{"compound": "orthorhombic CsPbCuF6", "space_group": "Imma, #74", "method": "r²SCAN", "distance between the nearest copper and fluorine atoms [angstrom]": 1.88, "distance between the nearest lead and fluorine atoms [angstrom]": 2.38, "distance between the nearest cesium and fluorine atoms [angstrom]": 2.96}
{"compound": "La2Ni3Si5", "space_group": "Ibam", "method": "r²SCAN", "interband ε2 averaged over 800–2500 nm": 34}
{"compound": "hexagonal EuAgP", "space_group": "P6_3/mmc, #194", "method": "r²SCAN", "europium electric field gradient (Vzz) [×10²¹ V/m²]": -0.40, "electric field gradient asymmetry η at the europium nucleus": 0.00, "size of the Eu NMR quadrupolar coupling CQ [MHz]": 8.67, "highest pure quadrupole resonance frequency of europium [MHz]": 2.60, "silver electric field gradient (Vzz) [×10²¹ V/m²]": 19.9, "electric field gradient asymmetry η at the silver nucleus": 0.00}
{"compound": "CuAu4Si", "space_group": "P-1", "method": "r²SCAN", "incompressibility [GPa]": 128}
{"compound": "monoclinic Cs2K3NaI6", "space_group": "C2/m, #12", "method": "r2SCAN+rVV10", "E_above_hull [meV/atom]": 44, "cohesive energy of the solid [eV atom⁻¹]": 2.83, "ρ [g cm⁻³]": 3.52, "energy of formation including the spin-orbit interaction [eV atom⁻¹]": -1.635}
{"compound": "triclinic Na2Co(SeO4)2", "space_group": "P-1, #2", "method": "r2SCAN+U", "E_above_hull [meV/atom]": 25, "ρ [g cm⁻³]": 3.64}
{"compound": "Mo3RuB3", "space_group": "Cmcm", "method": "r²SCAN", "ħω_p [eV]": 3.70, "root-mean-square Fermi velocity [×10⁵ m/s]": 3.19, "ρλ [×10⁻¹⁶ Ω m²]": 12.6, "smallest intraband plasma frequency [eV]": 3.43, "ħω_p (max) [eV]": 4.06, "best-axis ρλ [×10⁻¹⁶ Ω m²]": 11.1}
{"compound": "monoclinic CsTl2NpBr8", "space_group": "P2/m, #10", "method": "r2SCAN+U", "Tl atomic magnetic moment μ(Tl) [Bohr magnetons]": -0.11, "Np atomic magnetic moment μ(Np) [Bohr magnetons]": 2.97}
{"compound": "orthorhombic Ba5Ru3O12", "space_group": "Pnma, #62", "method": "HSE", "calculated Eg (direct) [eV]": 1.83}
{"compound": "tetragonal Co2CuSi2", "space_group": "P4/mbm, #127", "method": "r²SCAN", "size of the Cu NMR quadrupolar coupling CQ [MHz]": 14.5, "highest pure quadrupole resonance frequency of copper [MHz]": 7.23, "silicon electric field gradient (Vzz) [×10²¹ V/m²]": -2.40, "electric field gradient asymmetry η at the silicon nucleus": 0.25}
{"compound": "triclinic C26H24Cl6Ga2P2", "space_group": "P-1, #2", "method": "r2SCAN+rVV10", "avg. Bader charge (Ga) [e]": 1.48, "avg. Bader charge (C) [e]": -0.18, "avg. Bader charge (P) [e]": 1.81, "avg. Bader charge (H) [e]": 0.08, "avg. Bader charge (Cl) [e]": -0.62}
{"compound": "triclinic K2In2B2P4O16(OH)2", "space_group": "P-1, #2", "method": "r²SCAN", "elastic tensor component C11 [GPa]": 112, "elastic tensor component C12 [GPa]": 32.5, "elastic tensor component C13 [GPa]": 44.6, "elastic tensor component C22 [GPa]": 65.9, "elastic tensor component C23 [GPa]": 66.4, "elastic tensor component C33 [GPa]": 116}
{"compound": "K4ZrO4", "space_group": "P-1", "method": "r²SCAN", "heat of formation [eV atom⁻¹]": -2.25}
{"compound": "orthorhombic V4Mo3Ru", "space_group": "Pmmm, #47", "method": "r²SCAN", "heat of formation [eV atom⁻¹]": -0.23}
{"compound": "rhombohedral YOF", "space_group": "R-3m, #166", "method": "GW (G0W0@r2SCAN)", "calculated Eg (direct) [eV]": 7.62, "quasiparticle weight at the valence band maximum": 0.79, "Z(CBM)": 0.84, "calculated band gap with SOC [eV]": 7.62, "calculated smallest direct gap including spin–orbit coupling (SOC) [eV]": 7.62, "experimental value": "band gap 7.2 eV (powder)"}
{"compound": "tetragonal TaMnPd6", "space_group": "P4/mmm, #123", "method": "r²SCAN", "d ln M/d ln V": 0.14, "bulk modulus B [GPa]": 186}